Calculations on MnZn (No. 221) with r²SCAN (remark: doubtful; without LO-TO splitting) yield a top zone-centre optical mode of 216 cm-1.
With GGA-PBEsol, we obtain for TlAlO2 (Fd-3m) (remark: without LO-TO splitting) a top zone-centre optical mode of 960 cm-1.
With MACE-MPA-0 (machine-learned potential), we obtain for RuRhAl (No. 156) (remark: without LO-TO splitting) a top zone-centre optical mode of 338 cm-1.
Calculations on wurtzite InN (P63mc) (+1.5% biaxial strain in the (0001) plane, other dimensions held) with PET-OMAD-S (machine-learned potential) (remark: without LO-TO splitting) yield a top zone-centre optical mode of 533 cm-1. Experiment gives InN (F-43m) a highest zone-centre phonon of 457 cm⁻¹ (film, Raman scattering).
With SevenNet-l3i5 (machine-learned potential), we obtain for CrHfN2 (P4/mmm) (remark: without LO-TO splitting) a top zone-centre optical mode of 474 cm-1.
With SevenNet-0 (machine-learned potential), we obtain for Cu$_2$InScO$_4$ (No. 164) (on the lattice of Cu2InAlO4) (remark: without LO-TO splitting) a top zone-centre optical mode of 766 cm-1.
With MACE-MPA-0 (machine-learned potential), we obtain for HfGeO$_4$ (hafnium germanate) (No. 47) (remark: without LO-TO splitting) a top zone-centre optical mode of 851 cm-1.
Calculations on B3 magnesium sulfide (-0.75% uniaxial strain along [111]) with SevenNet-0+D3(BJ) (machine-learned potential) (remark: without LO-TO splitting) yield a top zone-centre optical mode of 312 cm-1. Experimentally, unstrained MgS (Fm-3m) has a highest zone-centre phonon of 240 cm⁻¹ (infrared spectroscopy).
With GGA-PBE, we obtain for a nanosheet of PbZnTe$_2$ (-0.5% biaxial strain in its plane) (remark: without LO-TO splitting) a top zone-centre optical mode of 200 cm-1.
With PBE+D3(BJ), we obtain for Al$_4$TeSe$_2$S (No. 156) (remark: without LO-TO splitting) a top zone-centre optical mode of 461 cm-1.
With vdW-DF-cx, we obtain for B2 MgSc (on the lattice of MgLu) (remark: without LO-TO splitting) a top zone-centre optical mode of 238 cm-1.
Calculations on Ga$_2$AlBSb$_4$ (No. 160) with PET-OMat-S (machine-learned potential) (remark: without LO-TO splitting) yield a top zone-centre optical mode of 521 cm-1.
Calculations on SrAl2ZrO6 (R32) with rigid-ion Morse (force field) (remark: without LO-TO splitting) yield a top zone-centre optical mode of 903 cm-1.
Calculations on NbTa$_2$ (No. 164) with GGA-PBEsol (remark: without LO-TO splitting) yield a top zone-centre optical mode of 203 cm-1.
Calculations on Mg$_3$HgO$_4$ (No. 65) with MACE-MPA-0 (machine-learned potential) (remark: without LO-TO splitting) yield a top zone-centre optical mode of 556 cm-1.
With GGA-PBE, we obtain for dhcp aluminum (remark: without LO-TO splitting) a top zone-centre optical mode of 307 cm-1.
Calculations on Pb$_3$S$_2$Se (No. 139) (+2.4% biaxial strain in the (001) plane, other dimensions held) with GGA-PBE (remark: without LO-TO splitting) yield a top zone-centre optical mode of 183 cm-1.
Calculations on BaCaTi$_2$O$_6$ (No. 99) (on the lattice of BaSrTi2O6) with GGA-PBEsol (remark: without LO-TO splitting) yield a top zone-centre optical mode of 803 cm-1.
Calculations on Zn$_4$SnSiO$_8$ (No. 216) with GGA-PBE (remark: without LO-TO splitting) yield a top zone-centre optical mode of 722 cm-1.
With r²SCAN, we obtain for RbN$_2$ (No. 139) (on the lattice of CsN2) (remark: without LO-TO splitting) a top zone-centre optical mode of 1974 cm-1.
With GGA-PBEsol, we obtain for SiGe (No. 119) (+1% uniaxial strain along [110]) (remark: without LO-TO splitting) a top zone-centre optical mode of 469 cm-1. As measured, Si0.5Ge0.5 (diamond-type random alloy, Fd-3m) has a highest zone-centre phonon of 490 cm⁻¹ (film, 300 K, Raman scattering).
With PET-OMat-S (machine-learned potential), we obtain for Si9Ge3N16 (P1) (remark: without LO-TO splitting) a top zone-centre optical mode of 997 cm-1.
With LDA, we obtain for cubic perovskite STO (remark: without LO-TO splitting) a top zone-centre optical mode of 556 cm-1. Measurements on it find a highest zone-centre phonon of 544 cm⁻¹ (cubic perovskite, single crystal, 300 K, infrared ellipsometry).
With PET-OMAD-S (machine-learned potential), we obtain for Al2AsSb (R3m) (-1% biaxial strain in the (11-20) plane) (remark: without LO-TO splitting) a top zone-centre optical mode of 358 cm-1.